{"formula": "CaTi(BO3)2", "sg": "R-3", "xc": "HSE06 hybrid DFT", "volume [Å³/atom]": 10}
{"formula": "CaCdSiSe4", "sg": "Ama2", "xc": "HSE06 hybrid DFT", "calculated least direct gap [eV]": 2.80, "calculated band gap with spin-orbit coupling [eV]": 2.76}
{"formula": "skutterudite SrRu4Sb12", "xc": "r2SCAN meta-GGA", "energy of formation [eV/atom]": -0.4}
{"formula": "GeSiS4", "sg": "I222", "case": "(110) surface", "xc": "r2SCAN meta-GGA", "surface energy [J/m2]": 0.0}
{"formula": "Ga4SbP3", "sg": "I-42m, tetragonal", "xc": "r2SCAN+rVV10", "volume [Å³/atom]": 22}
{"formula": "magnesium indate", "sg": "Imma, orthorhombic", "case": "(110) surface", "xc": "r2SCAN meta-GGA", "ionization energy [eV]": 5.6}
{"formula": "GdNbO4", "sg": "C2/c", "xc": "HSE06 hybrid DFT", "calculated band gap [eV]": 5.2, "experimental value": "optical gap = 4.93 eV (from a fit that allows for excitons, at an unstated temperature, by diffuse reflectance, on a powder)"}
{"formula": "AgGaGeSe4", "sg": "I-4, tetragonal", "xc": "r2SCAN meta-GGA", "electronic permittivity by r2SCAN": 7.71}
{"formula": "Ga4S3", "sg": "Pnnm, orthorhombic", "xc": "r2SCAN+rVV10", "density [g/cm³]": 4.34, "energy above competing phases [meV/atom]": 108, "cohesive energy [eV/atom]": 3.61}
{"formula": "Na4ZrS4", "sg": "P42/nmc", "xc": "HSE06 hybrid DFT", "calculated least direct gap [eV]": 3.78}
{"formula": "tetraarsenic trisulfide", "sg": "Pnma, orthorhombic", "case": "point defect Mg_i", "xc": "the study of a defect (r2SCAN+rVV10, against HSE06's band edges)", "defect's formation energy in mid-gap, under the growth that favours it [eV]": 2.41, "interstitial's formation energy in mid-gap, from its element [eV]": -0.66}
{"formula": "VNi15Al4", "sg": "P4/m, tetragonal", "xc": "r2SCAN meta-GGA", "calculated band gap [eV]": 0.0}
{"formula": "Mg2OS", "sg": "Pmmn, orthorhombic", "xc": "HSE06 hybrid DFT", "calculated band gap [eV]": 4.4}
{"formula": "LaYO2(O2)", "sg": "Cm, monoclinic", "xc": "HSE06 hybrid DFT", "calculated least direct gap [eV]": 5.55, "calculated band gap with spin-orbit coupling [eV]": 5.41, "density [g/cm³]": 5.75, "energy above competing phases [meV/atom]": 43}
{"formula": "FeNbO4", "sg": "C2/m", "case": "start: r²SCAN", "xc": "DFT (r2SCAN)", "band gap of the r2SCAN run from which G0W0 starts [eV]": 1.83}
{"formula": "Ba8AuSb5", "sg": "I-4, tetragonal", "xc": "G0W0 from r2SCAN (with r2SCAN's spin-orbit coupling added)", "calculated least direct gap by G0W0 with spin-orbit coupling [eV]": 1.19, "calculated excess of the least direct gap over the band gap by G0W0 with spin-orbit coupling [eV]": 0.17}
{"formula": "Y2Si4CN6", "sg": "P2_1/c, monoclinic", "case": "site: Y1", "xc": "a calculation of Ce³⁺'s light (r2SCAN+U ΔSCF and a learned potential's force constants)", "width of each of Ce³⁺'s two emission bands at 300 K [meV]": 322}
{"formula": "Sb16Se21S3", "sg": "P-1, triclinic", "case": "point defect As_Se", "xc": "the study of a defect (r2SCAN+rVV10, against HSE06's band edges)", "defect's formation energy in mid-gap, under the growth that favours it [eV]": 0.56}
{"formula": "BaYCuFeO5", "sg": "P4mm", "xc": "r2SCAN meta-GGA", "bulk modulus [GPa]": 125}
{"formula": "VFe3Si2", "sg": "C2/m", "xc": "r2SCAN meta-GGA", "shear modulus [GPa]": 148, "Young's modulus [GPa]": 367}
{"formula": "ScMnPt2", "sg": "P4/mmm", "xc": "r2SCAN meta-GGA", "net moment [μB/atom]": 0.0}
{"formula": "La2Pd3In4", "sg": "Pnma", "case": "neutral La vacancy, La-rich", "xc": "r2SCAN meta-GGA", "defect formation energy [eV]": 3.4}
{"formula": "La6NbO12", "sg": "R-3, rhombohedral", "xc": "r2SCAN meta-GGA", "remark": "with most of the surface rearranged", "elongation of the equilibrium shape": 1.31, "flatness of the equilibrium shape": 1, "share of the equilibrium shape on its main form of face [%]": 84, "mean surface energy of the equilibrium shape [J/m²]": 0.54, "formation energy of a 5 nm particle [eV per atom]": -3.407, "sphericity of the equilibrium shape": 0.83}
{"formula": "NaBaAgH4", "sg": "P3m1, trigonal", "xc": "r2SCAN meta-GGA", "volume [Å³/atom]": 16}
{"formula": "tetragonal SrHfO3", "sg": "I4/mcm", "xc": "r2SCAN meta-GGA", "remark": "no self-trapped carrier was found", "electron self-trapping energy [eV]": 0.00}
{"formula": "Ag2CdSiTe2Se2", "sg": "P1", "xc": "r2SCAN+rVV10", "energy of formation [eV/atom]": -0.3}
{"formula": "Y6PdTe2", "sg": "Pnma, orthorhombic", "xc": "r2SCAN+rVV10", "bulk modulus [GPa]": 62}
{"formula": "CuNi9O10", "sg": "P-1, triclinic", "xc": "r2SCAN+U", "density [g/cm³]": 6.80, "energy above competing phases [meV/atom]": 26}
{"formula": "Y5Ga2Sb2", "sg": "Cmce, orthorhombic", "xc": "r2SCAN meta-GGA", "bulk modulus [GPa]": 66}
{"formula": "Hf7SnO16", "sg": "P1, triclinic", "xc": "HSE06 hybrid DFT", "calculated band gap with spin-orbit coupling [eV]": 5.15}
{"formula": "Ta8Ir", "sg": "R-3, rhombohedral", "xc": "r2SCAN meta-GGA", "remark": "67% if the elements aren't told apart", "share of the equilibrium shape on its main form of face [%]": 34.6}
{"formula": "L12 FePd3", "sg": "Pm-3m, cubic", "case": "(111) surface", "xc": "the study of adsorption in BEEF-vdW (on RPBE's structures)", "spread of the adsorption energy of H over BEEF-vdW's ensemble [eV]": 0.10, "spread of the adsorption energy of O over BEEF-vdW's ensemble [eV]": 0.22, "spread of the adsorption energy of H less that of O over BEEF-vdW's ensemble [eV]": 0.22}